formula, space group, case, experimental value, functional, remark, result
Ru2Cu7Al3, "I-4m2, No. 119", ε_biax = +1% in the (001) plane, -, r2SCAN meta-GGA, -, net magnetization 0.09 μ_B/atom
ordered TiSi0.75Ge0.25, "P2/m, No. 10", uniaxial strain ε = +1.5% along [100], -, DFT-LDA, -, calculated band gap 0.00 eV
hexagonal molybdenum phosphide, -, -, volume 14.35 Å³/atom (diffraction), DFT-LDA, -, volume per atom 13.9 Å³ per atom
La2SnBr2, R-3m, +2% biaxial strain in the (0001) plane, -, HSE12, -, calculated band gap 0.86 eV
NbMoPt6, "P4/mmm, No. 123", -, -, r2SCAN meta-GGA, -, density of states within about 0.2 eV of the Fermi energy 0.674 states/eV per atom; spin polarization ratio near the Fermi energy 71.19 %; maximum site-projected spin moment 1.914 Bohr magnetons
GaAlPAs, P3m1, +1.5% biaxial strain in the (0001) plane, -, PBEsol+D3(BJ), -, volume per atom 21.7 Å³ per atom
C14H16N2O6, "P-1, No. 2", 4 GPa, -, HSE06+D3(BJ), -, "calculated direct gap Eg,dir 2.540 eV"
Rh3IrAl4, P4/mmm, -, -, LAK, -, volume per atom 13.6 Å³ per atom
Co3Ga2Al, "I4/mmm, No. 139", -, -, PET-OMat-S (machine-learned potential), -, E_f -0.38 eV per atom
ordered ZnS0.5Se0.5, "P3m1, No. 156", -, -, PET-MAD-S 1.6 (machine-learned potential), -, volume per atom 21.2 Å³ per atom
Tl2MnSnTe4, I-42m, -, -, TPSSh, -, calculated band gap 1.03 eV
ordered Mg0.25Zn0.75CN2, "R-3m, No. 166", -, -, GGA-PBEsol, -, C33 404.0 GPa; C44 8.31 GPa; Poisson's ratio (Voigt–Reuss–Hill average) 0.380
Cu5Sn4, "I4/mmm, No. 139", lattice parameters set to Cu5Al4 values, -, GGA-PBEsol, -, density of states within about 0.2 eV of the Fermi energy 0.306 states/eV per atom
silver, "Im-3m, No. 229", -, "Ag (Fm-3m): volume 17.05 Å³/atom (293 K, diffraction)", SCAN+rVV10, -, volume per atom 17.0 Å³ per atom
NbRuCoAl, "Pmmm, No. 47", -, -, DFT-LDA, -, E_f -0.41 eV per atom
urea (CH4N2O), "P-42_1m, No. 113", -, "volume 9.09 Å³/atom (60 K, diffraction)", HSE06+D3, -, volume per atom 8.9 Å³ per atom
V2B, "I4/mcm, No. 140", 5 GPa, -, r2SCAN meta-GGA, -, density of states within about 0.2 eV of the Fermi energy 0.558 states/eV per atom
Ga3In4As4Sb3, "R3m, No. 160", "ε_biax = +2% in the (0001) plane, all other strains zero", -, r2SCAN meta-GGA, -, strain energy Es 9.413 meV atom⁻¹; ⟨σ∥⟩ (tension positive) 2.522 GPa
L10 NiFe, -, -, -, HSE06 hybrid DFT, doubtful: it includes the strain energy of another functional's geometry, E_f -0.17 eV per atom
NbMo3S7Se, P3m1, -, -, r2SCAN+D3(BJ), -, density of states within about 0.4 eV of the Fermi energy 0.201 states/eV per atom
Mo2IrAg2Pt3, "Pmm2, No. 25", -, -, PET-OMat-S (machine-learned potential), -, volume per atom 15.7 Å³ per atom
Nb3W, "Immm, No. 71", -, -, r2SCAN meta-GGA, -, bulk modulus B 203 GPa
TaCo3, "Pmmn, No. 59", -, -, r2SCAN+SOC, -, net magnetization 0.83 μ_B/atom
wurtz-stannite Cu2CdSiSe4, -, -, -, r2SCAN meta-GGA, -, "calculated direct gap Eg,dir 0.795 eV"
LiNa2VSe4, "I-42m, No. 121", -, -, HSE06 hybrid DFT, -, "calculated direct gap Eg,dir 1.749 eV; hole effective mass mh* harmonically averaged over directions 0.733 m0"
Sr4Cd3Ga, "Pmm2, No. 25", -, -, PET-MAD-S 1.6 (machine-learned potential), -, bulk modulus B 25 GPa
HfVZr3S10, P3m1, -, -, DFT-LDA, -, maximum site-projected spin moment 1.182 Bohr magnetons
Co3Cd2, "P4/mmm, No. 123", -, -, SevenNet-0 (machine-learned potential), doubtful: it relaxed to a cell whose proportions differ from the given one's by over 8%, E_f 0.29 eV per atom
ordered Cu2MgSi0.5Ge0.5S4, "Amm2, No. 38", -, -, GGA-PBEsol, -, volume per atom 18.7 Å³ per atom
V2MnRu3, "P4/mmm, No. 123", -, -, GGA-PBEsol, not the ground state, net magnetization 0.70 μ_B/atom
La4Ir3Ga, "Pmm2, No. 25", 3 GPa, -, r2SCAN meta-GGA, -, volume per atom 24.1 Å³ per atom
Sr2Pd4ZnGe3, "P-4m2, No. 115", lattice parameters set to Sr2Pd4ZnSi3 values, -, HSE06 hybrid DFT, -, density of states within about 0.2 eV of the Fermi energy 0.399 states/eV per atom